PET-MAD-S 1.6 (machine-learned potential) gives the (010) surface of BaPb (space group Cmcm) (6.5 Å film) a γ_surf of 0.28 J m-2.
AM05 predicts that D019 Zr3Al has a D(E) averaged from about 0.2 eV below to about 0.2 eV above EF of 0.806 states/eV per atom.
rev-vdW-DF2 gives a nanosheet of rhombohedral SnSb2Te4 (space group R-3m) (1 layer) an E_f of -0.13 eV atom⁻¹.
RPBE predicts that the (100) face of orthorhombic CoNiB2 (space group Pmn2_1) (8.9 Å film) (remark: doubtful: it includes the strain energy of another functional's geometry) has a γ_surf of 2.49 J m-2.
GGA-PBEsol gives N substituting for C in a sheet of C (under +1.5% of biaxial strain in its plane, 5.56% N) a z_max − z_min of the atomic positions of 0.000 Å, a ⟨dNN⟩ (dopant site, 3-fold coordination) of 1.438 Å and a per-atom area change ΔA/A0 of 0.000 %.
r2SCAN+D3(BJ) gives CdI2-type magnesium iodide (space group P-3m1) a V/N of 34.3 Å^3/atom. Experiment gives it a volume of 34.18 Å³/atom (150 K, diffraction).
r²SCAN predicts that a neutral nickel vacancy defect in rhombohedral nickel oxide (space group R-3m) (28-atom cell, Ni-rich) (remark: doubtful: it includes the strain energy of another functional's geometry) has an energy of formation of 2.18 eV.
GGA-PBEsol predicts that FeB-type zirconium monosilicide has a D(E) averaged from about 0.2 eV below to about 0.2 eV above EF of 0.269 states/eV per atom.
DFT-LDA gives tetragonal Cu2InAlSe4 (space group I-4) a calculated HOMO-LUMO gap of 0.097 eV.
WC predicts that a (110) film of GaN (about 8 Å thick, with B for the outermost Ga) has an electron affinity (EA) of 5.07 eV.
r²SCAN predicts that cadmium substituting for aluminum (next to 4 As) in rhombohedral Al2PAs (space group R3m) (1 in 16) (remark: doubtful: the moment doesn't fit the electron count, so bands are partly filled on this k-mesh) has a total magnetic moment per cell of 0.569 Bohr magnetons and a largest local magnetic moment (spin contribution) of 0.085 Bohr magnetons.
GGA-PBEsol predicts that the (100) face of orthorhombic Si3C2Ge (space group Imm2) (6.4 Å film) has an ionisation energy of 5.15 eV.
MACE-MPA-0 (machine-learned potential) predicts that a neutral hafnium-on-zirconium antisite defect in tetragonal HZO (space group P-4m2) (48-atom cell, from the pure elements) has an energy of formation of -0.61 eV.
GGA-PBE predicts that a neutral silicon-on-carbon antisite defect in monoclinic Si2CGe (space group Cm) (under +2% of biaxial strain in the (10-10) plane (on the ordered crystal's own axes), 32-atom cell) has a mean radial shift ⟨Δr⟩ of the defect's first neighbours (negative if inward) of 0.331 Å and a greatest distance moved by any host atom of 0.445 Å.
r²SCAN gives a (110)-oriented film of zirconium silicate (about 9 Å thick, with Se for the outermost O) an electron affinity (EA) of 4.05 eV.
rSCAN predicts that a nanosheet of MoW3Te8 has a D(E) averaged from about 0.4 eV below to about 0.4 eV above EF of 0.191 states/eV per atom.
WC gives the (010) face of orthorhombic NbW3 (space group Cmmm) (9.0 Å film) a D(E) averaged from about 0.2 eV below to about 0.2 eV above EF of 0.761 states/eV per atom.
revPBE predicts that monoclinic InZnSiN3 (space group Cc) has an E_f of -0.47 eV atom⁻¹.
PBE+D3(BJ) predicts that a neutral tellurium vacancy defect (site 2 of 4) in monoclinic WMoTe4 (space group P2_1/m) (24-atom cell) has a mean radial shift ⟨Δr⟩ of the defect's first neighbours (negative if inward) of 0.107 Å and a greatest distance moved by any host atom of 0.137 Å.
GGA-PBE predicts that the (11-20) surface of wurtzite InSb (space group P63mc) (4.7 Å film) has a γ_surf of 0.27 J m-2.
GGA-PBEsol gives the (010) face of orthorhombic TiNiS2 (space group Imm2) (11.2 Å film) a D(E) averaged from about 0.2 eV below to about 0.2 eV above EF of 0.559 states/eV per atom.
HSE06@PBE predicts that Cs2SiAsP (space group Ima2) has a calculated energy gap of 1.91 eV.
GGA-PBEsol predicts that orthorhombic Sn2Si3CGe4 (space group Imm2) has a V/N of 22.0 Å^3/atom.
MACE-MPA-0 (machine-learned potential) gives the (100) face of orthorhombic Ga4AlPAs4 (space group Imm2) (4.0 Å film) a γ_surf of 0.57 J m-2.
GGA-PBEsol predicts that tetragonal Cs2Cd2I5Br (space group I4/mmm) (remark: doubtful: the cell and its end members may not have kept one structure) has a mixing enthalpy with respect to Pm-3m CsCdBr3 and Pm-3m CsCdI3 of 5.145 meV/atom.
HSE gives vanadium substituting for titanium (site 2 of 2) in monoclinic BST50 (space group Pm) (25% V) (remark: doubtful) a total magnetic moment per cell of 0.500 Bohr magnetons and a largest local magnetic moment (spin contribution) of 0.409 Bohr magnetons.
r2SCAN+D3(BJ) gives orthorhombic ZnCd3Te2Se2 (space group Cmm2) a V/N of 29.7 Å^3/atom.
PBE+D3(BJ) gives a (11-20) film of MgZnO2 (about 8 Å thick ({110} on the underlying cubic axes), with Hg for the outermost Zn) an ionisation energy of 4.91 eV.
GGA-PBEsol predicts that cubic barium stannate (remark: doubtful) has a reciprocal of the direction-averaged inverse hole effective mass of 0.966 m0.
r2SCANh predicts that tellurium substituting for iodine in orthorhombic Cs2PtIBr3 (space group Amm2) (1 in 4) (remark: doubtful) has a calculated largest energy gap near the Fermi level of 1.103 eV.
vdW-DF2 gives a neutral Ta-on-Sn antisite (site 1 of 2) in TaSn3Se8 (space group P2/m) (24-atom cell, from the pure elements) (remark: doubtful: it includes the strain energy of another functional's geometry) an energy of formation of -1.87 eV.
WC predicts that a neutral antimony-on-aluminum antisite defect in tetragonal aluminum antimonide (space group I-4m2) (under +1.6% of biaxial strain in the (001) plane, 54-atom cell) has a calculated HOMO-LUMO gap of 0.044 eV.